In the lab, ZnS0.2Se0.8 (P63mc) shows a band gap of 2.84 eV (nanostructure, UV-vis absorption edge). At the HSE level, Zn₅Se₄S in R3m shows a calculated least direct gap of 2.46 eV. According to r²SCAN, ScZrC in F-43m has a shear modulus of 61 GPa and a Young's modulus of 154 GPa.